ZrTaN2 (#187), ε_[11-20] = -2.25%, uniaxial by PBE => volume 11.2 Å3/atom
Cs2Pb2Cl3Br3 (P-4m2), +1% biaxial strain in the (001) plane by PBE => hole effective mass (harmonic mean over directions) 0.203 m0, half-trace of the in-plane stress tensor (compression negative) 0.479 GPa
beta-NaS, +3% (11-20) biaxial strain by PBEsol (remark: doubtful) => ε∞ (isotropic average) 4.207, direction-averaged n(0) 2.051
ordered Ga0.5Al1.5O3 (#146) by PBEsol+D3(BJ) => theoretical min. direct gap 4.779 eV [expt.: Ga0.5Al1.5O3 (alloy, R-3c): band gap = 7.88 eV (film, XPS energy-loss onset)]
MoRe (#35), external pressure of 6 GPa by PBE => volume 15.1 Å3/atom
Cu2CoSnS4 (#42), ε_[001] = +1%, uniaxial by PBEsol => volume 18.7 Å3/atom [expt.: unstrained Cu2CoSnS4 (I-42m): volume = 19.63 Å³/atom (diffraction)]
NiCoO2 (#166) by SCAN (remark: doubtful: it includes the strain energy of another functional's geometry) => E_form -1.23 eV/atom
matlockite PbFCl, external pressure of 4 GPa by PBEsol => dilatation ΔV/V -5.687 %
MgInGaO4 (#74) by MACE-MPA-0 (machine-learned potential) (remark: without LO-TO splitting) => top zone-centre optical mode 611 1/cm
ordered Sn0.5Ge0.25Si0.25O2 (#35) by SevenNet-l3i5 (machine-learned potential) (remark: without LO-TO splitting) => top zone-centre optical mode 794 1/cm
SiO2 (Fd-3m), +3.6% uniaxial strain along [001], other dimensions held by Vashishta (force field) => energy difference ΔE with respect to the unstrained lattice 4.450 meV atom⁻¹, applied uniaxial stress (σ > 0 for tension) 2.248 GPa
AuBiAsBr (#160) by SevenNet-0+D3(BJ) (machine-learned potential) => volume 31.0 Å3/atom